Computed values

IrRhNiAl3(1 1 0) surface in P4mm, no. 99, 4.2 Å film by PBE => N(E) within ~0.2 eV of EF 0.587 states/eV per atom
InAl5N6 in R3, no. 146 by r2SCAN => mean atomic volume 11.2 Å3/atom
wurtzite AlN(11-20) surface in P63mc, no. 186, 9.4 Å film by HSE06 => IP 6.68 eV [measured: AlN (P63mc): ionisation energy 9.5 eV (air-exposed epitaxial film, unchanged after sputter and anneal, synchrotron ARUPS)]
Pt2GeSi, film with its surfaces parallel to the (100) planes, about 8 Å thick ({110} on the underlying tetragonal axes), with Pd for the outermost Ge by RPBE => electron work function 4.76 eV
wolframite-type ScTaO4 by B3LYP => computed smallest direct gap 6.104 eV
Sc4AlGaN6 in Cm by SevenNet-l3i5 (machine-learned potential) => GH 57.83 GPa, modulus of elasticity (Hill average) 153.1 GPa, max. Γ phonon freq. (computed cell) 661.0 cm^-1, Poisson's ratio from the Hill-averaged bulk and shear moduli 0.324, longitudinal sound speed in the polycrystalline material 7.510 km s⁻¹, polycrystalline shear wave velocity 3.836 km s⁻¹
Ge2SiC(11-20) surface in R3m, no. 160, 3.5 Å film by LDA => EA 4.37 eV
SrCaCd2Br8, sheet by r²SCAN+D4 => EA 3.97 eV
zinc-blende CdS in F-43m, (110) surface, 6.3 Å film by LDA => EA 4.52 eV [measured: CdS (P63mc): electron affinity 4.5 eV (n-type)]
SnGeO2 in P4/nmm, no. 129, neutral O vacancy (next to 4 Ge), 32-atom cell, from the pure elements by LDA => defect formation energy 4.35 eV
ZnCdTi2O6 in R3, no. 146 by PBEsol => average high-frequency dielectric constant 5.824, long-wavelength index of refraction (isotropic average) 2.413, ne − no -0.216
NaSi2(0 0 1) surface in P4132, no. 213, 6.4 Å film by HSE06 => IP 4.37 eV
TaNbC2 in R-3m, no. 166, O incorporated on the C sublattice, 1 in 14 by r2SCAN => ΔE_sub -2.82 eV
wurtzite GaSb(11-20) surface, 4.3 Å film by PBEsol => computed band gap 1.25 eV [measured: GaSb (P63mc): band gap 0.84 eV (nanostructure, monochromated valence EELS onset)]
HfReS2Se2 in P-6m2, no. 187 by LAK => N(E) within ~0.4 eV of EF 0.331 states/eV per atom
FeCo2 in P-3m1, no. 164 by PET-OMat-S (machine-learned potential) => mean atomic volume 11.2 Å3/atom